Calculated properties

At the DFT-r2SCAN level, Ni3NCl2I in Pm, no. 6 (remark: doubtful; without LO-TO splitting) shows a highest-frequency Γ mode without LO–TO splitting of 700 cm^-1. According to DFT-PBEsol, lutetium osmium aluminum boride (LuOs2Al2B) in P4/mmm, no. 123 (remark: without LO-TO splitting) has a highest-frequency Γ mode without LO–TO splitting of 672 cm^-1. At the SevenNet-0 (machine-learned potential) level, ZnV4C2Sb in P-6m2, no. 187 (remark: without LO-TO splitting) shows a highest-frequency Γ mode without LO–TO splitting of 551 cm^-1. At the MACE-MPA-0 (machine-learned potential) level, cesium potassium osmium oxide (CsKOsO4) in I-4, no. 82 (remark: without LO-TO splitting) shows a highest-frequency Γ mode without LO–TO splitting of 859 cm^-1. At the DFT-r2SCAN level, GeZr3C3Sn in Amm2 (remark: without LO-TO splitting) shows a highest-frequency Γ mode without LO–TO splitting of 573 cm^-1. According to DFT-r2SCAN, Pt2Al in Cmc21 (remark: without LO-TO splitting) has a highest-frequency Γ mode without LO–TO splitting of 359 cm^-1. At the DFT-r2SCAN level, In3BN2P2 in P-4m2, no. 115 (remark: without LO-TO splitting) shows a highest-frequency Γ mode without LO–TO splitting of 646 cm^-1. At the DFT-r2SCAN level, Cd2Cs2SSe2 in C2/m, no. 12 (+1% (100) biaxial strain) (remark: without LO-TO splitting) shows a highest-frequency Γ mode without LO–TO splitting of 333 cm^-1. At the DFT-HSE06 level, PbCsO6I in P312, no. 149 (remark: without LO-TO splitting) shows a highest-frequency Γ mode without LO–TO splitting of 702 cm^-1. At the PET-OMat-S (machine-learned potential) level, Al2GaBN4 in I-4, no. 82 (remark: without LO-TO splitting) shows a highest-frequency Γ mode without LO–TO splitting of 778 cm^-1. According to DFT-PBEsol, calcium copper oxide (CaCuO2) in P4/mmm, no. 123 (uniaxially strained by -1% along [100]) (remark: without LO-TO splitting) has a highest-frequency Γ mode without LO–TO splitting of 635 cm^-1. Experimentally, CaCuO2 (infinite-layer, P4/mmm) has a highest zone-centre phonon of 573 cm⁻¹ (film, 300 K, infrared reflectivity). At the DFT-r2SCAN level, TaRuPt4 in F-43m (on the lattice of TaRuNi4) (remark: without LO-TO splitting) shows a highest-frequency Γ mode without LO–TO splitting of 529 cm^-1.